SrAs$_{2}$O$_{6}$ (space group P$\bar{3}$1m, no. 162) was studied in DFT-LDA, where its ΔE$_{f}$ equals -2.09 eV atom⁻¹.
Within r2SCAN meta-GGA, SrAl2Si2 (space group P-3m1) is found to have a computed bandgap energy of 0.00 eV.
blue gold (AuIn$_{2}$) was studied in PET-OMat-S (machine-learned potential), where its average volume per atom equals 24.5 Å3/atom. Measurements on it find a volume of 22.91 Å³/atom (diffraction).
Heusler HfNi2Al (space group Fm-3m) was studied in DFT-LDA, where its DOS within ~0.2 eV of E$_{F}$ equals 0.693 states/eV per atom and its mean Fermi speed equals 4.004 10⁵ m/s.
NiAs-type NiS was studied in MACE-MPA-0 (machine-learned potential), where its B$_{0}$ equals 135 GPa. Measurements on it find a bulk modulus of 156 GPa (NiAs type, isothermal, powder XRD).
galena (PbS) (space group Fm$\bar{3}$m, no. 225) (P = 3 GPa) was studied in r2SCAN meta-GGA, where its average volume per atom equals 25.4 Å3/atom. Experiment gives PbS (Fm-3m) at ambient pressure a volume of 25.86 Å³/atom (120 K, diffraction).
hcp Ru (space group P63/mmc) was studied in EAM (force field) (remark: without LO-TO splitting), where its highest phonon wavenumber at q = 0 (without LO–TO splitting) equals 318 1/cm.
Within PBE+D3(BJ), antifluorite K$_{2}$Se is found to have an average volume per atom of 37.2 Å3/atom. In the lab, it shows a volume of 37.69 Å³/atom (diffraction).
Ti$_{2}$InB (space group P6$_{3}$/mmc, no. 194) was studied in r2SCAN meta-GGA, where its computed bandgap energy equals 0.00 eV.
Within DFT (PBEsol), O3-NaCoO2 (space group R-3m) (at 10 GPa) (remark: doubtful) is found to have a lattice contribution to the c-axis thermal conductivity at 300 K of 21.12 W/(m K). In the lab, NaCoO2 (R-3m) at ambient pressure shows a thermal conductivity of 37 W/(m K) (in the basal plane, 300 K).
NaNCO (space group R3m, no. 160) was studied in LAK, where its average volume per atom equals 13.3 Å3/atom. As measured, NaNCO (R3m) has a volume of 13.93 Å³/atom (diffraction).
Ti$_{2}$Li (space group P6$_{3}$/mmc, no. 194) was studied in PET-OMat-S (machine-learned potential) (remark: without LO-TO splitting), where its highest phonon wavenumber at q = 0 (without LO–TO splitting) equals 451 1/cm.
Within DFT (PBEsol), LiMgAs (space group F-43m) (at 5 GPa) (remark: doubtful) is found to have a direction-averaged lattice contribution to the thermal conductivity at 300 K of 16.89 W/(m K) and an average lattice thermal conductivity of the isotopically pure crystal at 300 K of 17.14 W/(m K).
B2 RuGa was studied in DFT-LDA, where its average volume per atom equals 13.1 Å3/atom. In the lab, it shows a volume of 13.64 Å³/atom (diffraction).
Within HSE06 hybrid DFT, NaCl-type KBr is found to have a computed bandgap energy of 5.71 eV. Experimentally, it has a band gap of 7.4 eV.
Within HSE06@PBE, ZnGeN$_{2}$ (space group R$\bar{3}$m, no. 166) ((0001)-plane biaxial strain: +1%) is found to have a computed E$_{g}$^dir of 2.065 eV. In the lab, unstrained ZnGeN2 (Pna21) shows a band gap of 3.2 eV (powder, diffuse reflectance at room temperature).
hcp Sn was studied in DFT (PBEsol), where its DOS within ~0.2 eV of E$_{F}$ equals 0.514 states/eV per atom, its mean Fermi speed equals 12.48 10⁵ m/s and its E − E(diamond structure) equals -5.20 meV atom⁻¹.
ordered Zn$_{0.75}$Cd$_{0.25}$Te (space group P$\bar{4}$3m, no. 215) was studied in DFT (PBEsol), where its G$_{VRH}$ equals 20.65 GPa, its E$_{VRH}$ equals 54.23 GPa, its maximum phonon frequency at Γ (simulation cell) equals 179.6 1/cm, its excess enthalpy over a mechanical mixture of F$\bar{4}$3m CdTe and F$\bar{4}$3m ZnTe equals 9.828 meV atom⁻¹, its Voigt-Reuss-Hill Poisson ratio ν$_{VRH}$ equals 0.313 and its longitudinal sound velocity v$_{l}$ (polycrystalline) equals 3.630 km/s.
AuCu3-type YIn3 (space group Pm-3m) was studied in DFT-LDA, where its DOS within ~0.2 eV of E$_{F}$ equals 0.436 states/eV per atom and its mean Fermi speed equals 7.444 10⁵ m/s.
CaC$_{2}$-I (space group I4/mmm, no. 139) was studied in DFT (PBEsol) (remark: without LO-TO splitting), where its highest phonon wavenumber at q = 0 (without LO–TO splitting) equals 1862 1/cm. Measurements on CaC2 (I4/mmm) find a highest zone-centre phonon of 1860 cm⁻¹ (powder).
SrMg2N2 (space group P-3m1) (-1.6% uniaxial strain along [11-20]) was studied in DFT (PBEsol) (remark: without LO-TO splitting), where its highest phonon wavenumber at q = 0 (without LO–TO splitting) equals 490 1/cm.
Pt$_{2}$Al$_{3}$ (space group P$\bar{3}$m1, no. 164) (uniaxially strained by +1% along [0001]) was studied in DFT (PBEsol), where its average volume per atom equals 15.9 Å3/atom.
Within DFT-LDA, HfNbCN (space group P3m1, no. 156) is found to have a ΔE$_{f}$ of -1.32 eV atom⁻¹.
alpha-NaFeO2-type KBiS$_{2}$ was studied in r2SCAN+rVV10 (remark: doubtful: it includes the strain energy of another functional's geometry), where its ΔE$_{f}$ equals -1.00 eV atom⁻¹.